First-principles data

We ran LDA on ordered Si₀.₅Ge₀.₅ (R3̄m, rhombohedral) and found that its volume per atom is 21 A^3/atom.
When ordered W₀.₅Mo₀.₅Si₂ (P2, monoclinic) (-0.8% (001) biaxial strain) is calculated with PET-OMAD-S (machine-learned potential), the volume per atom is 13 A^3/atom.
We ran CHGNet 0.3.0 (machine-learned potential) on ordered Ge₀.₂Si₀.₈ (R3m, rhombohedral) (-0.75% uniaxial strain parallel to [112̄0]) and found that its volume per atom is 21 A^3/atom.
When inverse perovskite PbBa₃O is calculated with r2SCAN+D3(BJ), the volume per atom is 33 A^3/atom. Experimentally, it has a volume of 32.54 Å³/atom (diffraction).
When ordered SnSe₀.₅Te₀.₅ (P4/mmm, tetragonal) is calculated with LDA, the volume per atom is 28 A^3/atom.
When rock-salt yttrium monoselenide (at 0.5 GPa) is calculated with SCAN, the volume per atom is 24 A^3/atom. As measured, YSe (Fm-3m) at ambient pressure has a volume of 23.76 Å³/atom (diffraction).
We ran PET-MAD-S 1.6 (machine-learned potential) on HfTa2Ge6 (C222) and found that its volume per atom is 16 A^3/atom.
We ran PET-OMAD-S (machine-learned potential) on the cobalt nickel boride CoNiB₂ (P2₁/m, monoclinic) (-2.4% uniaxial strain parallel to [001]) and found that its volume per atom is 8 A^3/atom.
We ran PBEsol on intermetallic TaW₇ (C2/m, monoclinic) (-1.5% (001) biaxial strain) and found that its volume per atom is 16 A^3/atom.
When the zirconium molybdenum nitride ZrMoN₂ (P6̄m2, hexagonal) (-0.5% (0001) biaxial strain) is calculated with PET-OMAD-S (machine-learned potential), the volume per atom is 11 A^3/atom.
We ran GFN1-xTB (tight binding) on the lead tin selenide Pb₄SnSe₅ (I4/mmm, tetragonal) (-1.5% (001) biaxial strain) and found that its volume per atom is 24 A^3/atom.
When rhombohedral LaFeO3 (R-3c) (at 4 GPa) is calculated with SevenNet-0 (machine-learned potential), the volume per atom is 12 A^3/atom. Experiment gives LaFeO3 (Pnma) at ambient pressure a volume of 12.10 Å³/atom (50 K, diffraction).
We ran PBE on rock-salt lanthanum monoarsenide and found that its volume per atom is 30 A^3/atom. When LaAs (Fm-3m) is measured, the volume is 29.09 Å³/atom (diffraction).
When ordered SrHf₀.₅Ti₀.₅O₃ (Fm3̄m, cubic) is calculated with PBEsol, the volume per atom is 13 A^3/atom.
When Cd2SSe (P63mc) is calculated with Stillinger-Weber (force field), the volume per atom is 26 A^3/atom.
When the indium scandium nitride InSc₂N₃ (P3m1, trigonal) is calculated with LDA, the volume per atom is 14 A^3/atom.